Within DFT (PBE), RuPd2NiGe2 (P-4m2) (+1% biaxial strain in the (001) plane) is found to have a density of states within about 0.2 eV of the Fermi energy of 0.760 states/eV per atom.
Within DFT (PBE), Mn2PtPdNi4 (Pmmm, No. 47) is found to have a density of states within about 0.2 eV of the Fermi energy of 0.814 states/eV per atom, a spin polarization ratio near the Fermi energy of 3.84 % and a largest single-site spin moment (m_max) of 3.776 Bohr magnetons.
PtNiS2 (R3m) was studied in PBE+D3(BJ), where its density of states within about 0.2 eV of the Fermi energy equals 0.577 states/eV per atom and its average vF equals 4.980 10⁵ m/s.
Within TPSS, CoRh (Cmcm, No. 63) (remark: not the ground state) is found to have a density of states within about 0.2 eV of the Fermi energy of 1.075 states/eV per atom, an average vF of 2.739 10⁵ m/s, a spin polarization ratio near the Fermi energy of -15.96 % and a largest single-site spin moment (m_max) of 1.972 Bohr magnetons.
Within AM05, IrCo (R-3m, No. 166) (+1.6% uniaxial strain along [11-20], other dimensions held) (remark: not the ground state) is found to have a density of states within about 0.2 eV of the Fermi energy of 1.400 states/eV per atom, an average vF of 3.936 10⁵ m/s, a spin polarization ratio near the Fermi energy of -8.29 %, a largest single-site spin moment (m_max) of 1.359 Bohr magnetons, an E_strained − E_unstrained of 5.596 meV/atom and a σ (uniaxial, tension positive) of 8.888 GPa.
Within DFT (r2SCAN), Zn2BiBr (R-3m) (at 2 GPa) is found to have a density of states within about 0.2 eV of the Fermi energy of 0.273 states/eV per atom and an average vF of 8.718 10⁵ m/s.
Within DFT (PBEsol), PtAgCu4 (Pm, No. 6) is found to have a density of states within about 0.2 eV of the Fermi energy of 0.295 states/eV per atom.
Within DFT (PBEsol), PtCo2Si6 (Immm, No. 71) is found to have a density of states within about 0.2 eV of the Fermi energy of 0.276 states/eV per atom.
Within PBE+D3(BJ), AuSbSe2 (P4mm, No. 99) (remark: doubtful) is found to have a density of states within about 0.2 eV of the Fermi energy of 0.272 states/eV per atom.
SrNi2As2 (I4/mmm, No. 139) was studied in SCAN, where its density of states within about 0.2 eV of the Fermi energy equals 0.581 states/eV per atom.
Within DFT (r2SCAN), IrCoCuAl (F-43m, No. 216) is found to have a density of states within about 0.2 eV of the Fermi energy of 0.602 states/eV per atom, an average vF of 4.347 10⁵ m/s, a spin polarization ratio near the Fermi energy of -52.86 % and a largest single-site spin moment (m_max) of 1.526 Bohr magnetons.
CaMn2Ge2 (I4/mmm, No. 139) was studied in vdW-DF2, where its density of states within about 0.2 eV of the Fermi energy equals 0.530 states/eV per atom, its spin polarization ratio near the Fermi energy equals -32.45 % and its largest single-site spin moment (m_max) equals 2.423 Bohr magnetons. In experiments on CaMn2Ge2 (I4/mmm), the ordered moment is 2.7 μB (for Mn, 2 K, neutron diffraction).
Within DFT (PBE), Nb2RuC (P63/mmc) is found to have a density of states within about 0.2 eV of the Fermi energy of 0.649 states/eV per atom.
ordered HfSSe0.5Te0.5 (P3m1, No. 156) was studied in rev-vdW-DF2, where its density of states within about 0.2 eV of the Fermi energy equals 0.358 states/eV per atom.
Within DFT (r2SCAN), PbSnTe2 (Pmma, No. 51) (+1% biaxial strain in the (001) plane, other dimensions held) (remark: doubtful) is found to have a density of states within about 0.2 eV of the Fermi energy of 0.057 states/eV per atom.
In3Te2S (I4/mmm, No. 139) (at 6 GPa) was studied in DFT (r2SCAN), where its density of states within about 0.2 eV of the Fermi energy equals 0.373 states/eV per atom.
GdCuGa2 (Cmmm, No. 65) was studied in WC, where its density of states within about 0.2 eV of the Fermi energy equals 0.603 states/eV per atom, its spin polarization ratio near the Fermi energy equals -8.98 % and its largest single-site spin moment (m_max) equals 6.977 Bohr magnetons.
δ-tungsten mononitride (P-6m2, No. 187) (+2% biaxial strain in the (0001) plane) was studied in DFT (PBE) (remark: doubtful: the k-mesh, or the interpolation on it, may be too coarse), where its density of states within about 0.2 eV of the Fermi energy equals 0.518 states/eV per atom.
theta-tantalum nitride (+0.5% biaxial strain in the (0001) plane) was studied in DFT (PBE), where its density of states within about 0.2 eV of the Fermi energy equals 0.035 states/eV per atom.
Within DFT (PBE), ordered Sn0.125Si0.375Ge0.5 (P3m1, No. 156) (+1% biaxial strain in the (11-20) plane, other dimensions held) is found to have a density of states within about 0.2 eV of the Fermi energy of 0.028 states/eV per atom.
TiWO4 (Cmmm) was studied in AM05 (remark: doubtful: the average over energy may be far from the value at the Fermi level itself, and can even change the other way), where its density of states within about 0.2 eV of the Fermi energy equals 0.622 states/eV per atom.
Within DFT (PBEsol), TiNbRu4Al2 (P4/mmm, No. 123) is found to have a density of states within about 0.2 eV of the Fermi energy of 0.622 states/eV per atom, a Voigt–Reuss–Hill shear modulus of 111.1 GPa, a modulus of elasticity (Hill average) of 288.5 GPa, a single-crystal elastic constant C11 of 385.6 GPa, a single-crystal elastic constant C12 of 165.6 GPa and a single-crystal elastic constant C13 of 165.4 GPa.
ζ′-Au5Sn was studied in SCAN, where its density of states within about 0.2 eV of the Fermi energy equals 0.279 states/eV per atom.
ordered W0.75Mo0.25 (P2/m, No. 10) was studied in DFT (r2SCAN), where its density of states within about 0.2 eV of the Fermi energy equals 0.429 states/eV per atom.